Computed values

Task: estimate the r2SCAN meta-GGA result for C18H48GeSi3Sn (space group R3).
Answer: r2SCAN gap without SOC 4.79 eV

Q: What does r2SCAN meta-GGA give for LaIrAuGe2 (space group P4/nmm, #129)?
A: The compression modulus is 130 GPa.

Task: estimate the r2SCAN meta-GGA result for GaSbO4 (space group Cmmm).
Answer: K/G 1.91, compressional wave velocity 7.37 km s⁻¹, vt 4.09 km s⁻¹, average sound velocity 4.56 km s⁻¹, T_Debye 615 K and minimum lattice thermal conductivity 1.8 W/(m·K)

Task: estimate the r²SCAN+rVV10 result for BaCaBi (space group I4/mmm, #139).
Answer: reflectivity (450 nm) 41 %, reflectivity (550 nm) 37 %, reflectivity (633 nm) 34 % and reflectivity (650 nm) 33 %

Q: What does r2SCAN meta-GGA give for ordered YGe0.5Si0.5 (space group Amm2, #38)?
A: The Vzz(Ge) is -8.53 ×10²¹ V/m², the asymmetry parameter of the electric field gradient at Ge is 0.33, the magnitude of CQ(Ge) is 40.4 MHz, the highest nuclear quadrupole resonance frequency of germanium is 6.68 MHz, the Vzz(Si) is -3.45 ×10²¹ V/m² and the asymmetry parameter of the electric field gradient at Si is 0.39.

Task: estimate the r²SCAN+rVV10 result for Th(C2O4)2·4H2O (space group C2/c, #15).
Answer: enthalpy of formation -1.5 eV atom⁻¹

Experimentally, YbTi2Al20 (Fd-3m) has a volume of 17.23 Å³/atom (298 K, diffraction).
Q: What does r2SCAN meta-GGA give for YbTi2Al20 (space group Fd-3m)?
A: The cell volume per atom is 17 Å³/atom.

In the lab, LaNi5 (P6/mmm) shows a formation enthalpy of -161.4 kJ/mol (298 K, Al solution calorimetry).
Q: What does r2SCAN meta-GGA give for CaCu5-type lanthanum pentanickel (space group P6/mmm, #191)?
A: The enthalpy of formation is -0.2 eV atom⁻¹.